Computed values

the study of adsorption in the RPA (on RPBE's orbitals and structures) predicts that a (010) slab of LaNi$_{2}$Si (space group Cmcm, #63) (sites: 2) has a RPA energy of atop CO relative to its most stable non-atop site of -0.37 eV. HSE06 gives Cs$_{2}$Pt$_{3}$Se$_{4}$ (space group Fmmm, #69) a computed smallest direct band-gap energy E$_{g}$,dir of 2.39 eV and a computed band gap including spin-orbit coupling of 2.20 eV. HSE06 gives dolomite-type BaSn(BO$_{3}$)$_{2}$ an electron complexity factor (HSE06) of 1.1, a HSE06 conduction-band effective mass in the light-mass direction of 0.54 m_e, a HSE06 electron effective mass along the heaviest direction of 1.35 m_e, a minimum same-k energy spacing from the lowest conduction band to the next near the conduction band minimum in HSE06 of 2.14 eV, an assured HSE06 conduction-band complexity factor of 1.1 and an assured HSE06 electron DOS effective mass of 0.70 m_e. r²SCAN gives Mg$_{2}$Si$_{5}$N$_{8}$ (space group P2$_{1}$, #4) a bulk modulus K of 135 GPa. r²SCAN gives CaCuGa (space group C2/m, #12) a net magnetic moment μ of 0.0 Bohr magnetons per atom. r²SCAN gives Fe$_{6}$AlGe (space group P4/mmm, #123) a formation energy per atom of -0.1 eV/atom. r²SCAN gives a (12-38) slab of V$_{3}$Ru$_{4}$Si (space group R-3m, #166) an electron work function of 4.2 eV. r²SCAN predicts that CeNi2As2 (space group P4/nmm) has a theoretical density of 8.17 g cm⁻³, an energy above the convex hull of competing phases of -28 meV per atom, a cohesive energy (E$_{coh}$) of 4.71 eV/atom and an electronic DOS g(E$_{F}$) of 0.63 per eV per atom. HSE06 predicts that Rb8Na15AgSb8Se32 (space group I-4) has a computed band gap of 2.3 eV. r²SCANh predicts that Sr16Rh8Ta7SbO48 (space group I4/m) has a formation energy per atom of -2.7 eV/atom. r²SCAN+rVV10 gives a (10-14) slab of Sn$_{4}$P$_{3}$ (space group R-3m, #166) an electron work function of 4.3 eV. r²SCAN predicts that Hf$_{8}$BC$_{7}$ (space group Fm-3m, #225) has a net magnetic moment μ of 0.0 Bohr magnetons per atom. r²SCAN+rVV10 gives Bi$_{2}$In$_{2}$Se$_{5}$ (space group P-3m1, #164) an E$_{exf}$ per unit area of 19.2 meV/Å^2, an IP of the freestanding monolayer of 4.777 eV, a net magnetic moment per unit area of a freestanding monolayer of 0 μB per nm², a computed band gap increase from bulk to freestanding monolayer of 0.00 eV and a vacuum level difference across the freestanding monolayer of 0.00 eV. r²SCAN predicts that Ba$_{3}$MnNb$_{2}$O$_{9}$ (space group P-3m1, #164) has a net magnetic moment μ of 0.0 Bohr magnetons per atom. When it is measured, the saturation moment per atom is 0.3267 μB (polycrystal, in a saturating field, 1.5 K, dc magnetization up to 35 T). r²SCAN predicts that CoCu$_{3}$ (space group R-3m, #166) has a shear modulus of elasticity of 66 GPa and a Young's modulus (Y) of 175 GPa. r²SCAN predicts that D03 Fe$_{3}$Ni has a theoretical density of 8.12 g cm⁻³, an energy above the convex hull of competing phases of 27 meV per atom, a cohesive energy (E$_{coh}$) of 4.70 eV/atom and an electronic DOS g(E$_{F}$) of 0.69 per eV per atom. r²SCAN gives Hf$_{7}$ZrO$_{16}$ (space group I-4m2, #119) a shear modulus of elasticity of 64 GPa and a Young's modulus (Y) of 174 GPa. r²SCAN gives the helium interstitial in inverse spinel MgGa$_{2}$O$_{4}$ (space group Imma, #74) (remark: in a cell of 14 atoms) a He binding energy (one added atom) of -1.57 eV and a partial atomic volume of a single added He atom of 3.2 Å^3. r²SCAN gives Ti2Rh6B (space group Fm-3m) a shear modulus of elasticity of 122 GPa and a Young's modulus (Y) of 314 GPa. r²SCAN gives CdZn4Te4S (space group I-4) a V/N of 28 Å³ per atom. r²SCAN+rVV10 gives YZrSb (space group I4/mmm, #139) a V/N of 25 Å³ per atom. r²SCAN+rVV10 predicts that a (11-1) slab of Ba$_{2}$GeAs$_{2}$ (space group P2$_{1}$/c, #14) has a surface energy σ of 0.6 J/m2. LDA predicts that YAu$_{2}$Si$_{2}$ (space group I4/mmm, #139) has a formation energy per atom of -0.7 eV/atom. r²SCAN predicts that Y$_{3}$ReB$_{7}$ (space group Cmcm, #63) has a particle elongation (Gibbs–Wulff construction) of 1.01, an equilibrium morphology flatness of 1.116, a proportion of the equilibrium particle surface occupied by the dominant facet type of 40 %, an average surface energy γ$_{avg}$ of the Wulff particle of 2.09 J/m2, a ΔE$_{f}$ (5 nm particle) of -0.468 eV/atom and an ECS sphericity of 0.93. r²SCAN gives a (121) slab of NaSmGeO$_{4}$ (space group Pnma, #62) a surface energy σ of 1.1 J/m2. the study of a defect (r²SCAN, against HSE06's band edges, with one trapped carrier's self-interaction removed) gives the silver interstitial in Zn$_{3}$BeS$_{4}$ (space group R3m, #160) a defect formation energy at mid-gap under the most favorable growth conditions of 2.09 eV and a formation energy of the interstitial with the Fermi level at midgap, referenced to the pure element of 2.09 eV. HSE06 predicts that scheelite-type NaIO$_{4}$ has a computed smallest direct band-gap energy E$_{g}$,dir of 4.13 eV, a theoretical density of 4.10 g cm⁻³ and an energy above the convex hull of competing phases of 132 meV per atom. As measured, it has a density of 4.12 g/cm³ (tetragonal, single crystal). r²SCAN, Reuss's bound at 300 K gives LaAsS (space group Pnma, #62) a Reuss bulk modulus K$_{R}$ at 300 K (r2SCAN) of 72.6 GPa. r²SCAN gives K$_{2}$BaBi$_{3}$O$_{9}$ (space group P-3m1, #164) (remark: with most of the surface rearranged) a particle elongation (Gibbs–Wulff construction) of 1, an equilibrium morphology flatness of 1.04, a proportion of the equilibrium particle surface occupied by the dominant facet type of 70 %, an average surface energy γ$_{avg}$ of the Wulff particle of 0.80 J/m2, a ΔE$_{f}$ (5 nm particle) of -1.429 eV/atom and an ECS sphericity of 0.88. r²SCAN gives Li$_{2}$Ni$_{2}$H$_{5}$ (space group P4/mmm, #123) a formation energy per atom of -0.3 eV/atom. LDA gives a (10-1) slab of Y$_{6}$C$_{2}$N (space group C2/m, #12) (remark: perhaps lowered by a distortion) a surface energy σ of 1.3 J/m2. r²SCAN gives CuAg (space group P4/nmm) a formation energy per atom of 0.0 eV/atom.